Calculated properties

Crystal  Symmetry  System  Functional  Remark  Result  experiment
hcp V  P63/mmc  -  r²SCAN  doubtful  average Fermi velocity 3.132 10⁵ m/s  -
Si5C3Ge2  R3m  -  PET-MAD-S 1.6 (machine-learned potential)  -  K0 132 GPa  -
rhombohedral ordered W0.5Mo0.5Zn6  R-3m  -  MACE-MPA-0 (machine-learned potential)  -  V/N 16 Å³/atom  -
tetragonal Fe3Pt2Mn3  P-4m2  -  PBE  not the ground state  formation energy 0.0 eV/atom  -
orthorhombic Cd3PSb  Cmme  in the Cd3PAs lattice  PBEsol  -  mean distance to the closest neighbouring atom 2.630 Å; mean bond length between the Sb site and its 6 nearest neighbours 2.814 Å  -
trigonal InGaNSb  P3m1  (0001) in-plane biaxial strain of -2%  PBEsol  -  strain perpendicular to the (0001) plane 1.722 %  -
rock-salt SnSe  Fm-3m  -  optB88-vdW  -  V/N 29 Å³/atom  volume = 27.27 Å³/atom (diffraction)
WSSe  -  2D form  LDA  doubtful  ionization potential (IP) 5.3 eV  -
hexagonal ThAu2  P6/mmm  -  PBEsol  without LO-TO splitting  highest Γ-point phonon frequency 146 cm-1  -
tetragonal NaAlSi2N4  I-4  -  PBE  -  V/N 11 Å³/atom  -
cubic GeC7  P-43m  (001) in-plane biaxial strain of -1%  PBEsol  -  V/N 7 Å³/atom  -
monoclinic ordered LiAlSe1.5Te0.5  C2  -  PBE  -  mass per unit volume 3.531 g/cc; mean distance to the closest neighbouring atom 2.487 Å; cell parameter a 12.53 Å; unit-cell parameter b 5.996 Å; c 6.113 Å; β angle of the conventional unit cell 117.7 °  -
rhombohedral Li2SbVO6  R-3  -  PET-MAD-S 1.6 (machine-learned potential)  without LO-TO splitting  highest Γ-point phonon frequency 833 cm-1  -
HfTiNb2C2N2  P3m1  -  LDA  -  V/N 11 Å³/atom  -
tetragonal Sr2PbTi3O9  P4/mmm  -  r²SCAN  -  average electron effective mass 0.66 m₀  -
Na6SnWO8  P2  -1.2% biaxial strain in the (001) plane  PET-MAD-S 1.6 (machine-learned potential)  -  V/N 12 Å³/atom  -
trigonal Fe3Co2Ni  P-3m1  -  PBE  -  cell parameter a 4.032 Å; c 4.944 Å; mass per unit volume 8.209 g/cc; mean distance to the closest neighbouring atom 2.462 Å  -
rhombohedral TiVO3  R-3  -  SevenNet-0 (machine-learned potential)  not the ground state  V/N 11 Å³/atom  -
NbMoCSi  P3m1  P3m1 order with 14% unlike pairs  AM05  -  DOS within ~0.4 eV of EF 0.611 states/eV per atom  -
hexagonal ordered W0.25Mo0.75Se2  P-6m2  -  PBE+D3(BJ)  -  cell parameter a 3.278 Å; c 25.49 Å; mass per unit volume 7.726 g/cc; mean distance to the closest neighbouring atom 2.528 Å; min. Mo–1NN distance 2.526 Å; largest Mo–ligand distance in the first coordination shell 2.526 Å  -
monoclinic LiP2VSe6  C2  -  HSEsol  -  highest spin moment of any atom 1.896 Bohr magnetons  -
tetragonal strontium titanium oxide  -  (001) in-plane biaxial strain of -3%  PBE  doubtful  average electron effective mass 0.71 m₀  unstrained SrTiO3 (I4/mcm): electron mass = 1.5 m_e (single crystal, quantum oscillations)
TaNbCN  P4/mmm  -  PBEsol  -  formation energy -0.9 eV/atom  -
orthorhombic PbPd3S4  Pmmm  -  r²SCAN  -  calculated electronic band gap 0.0 eV  -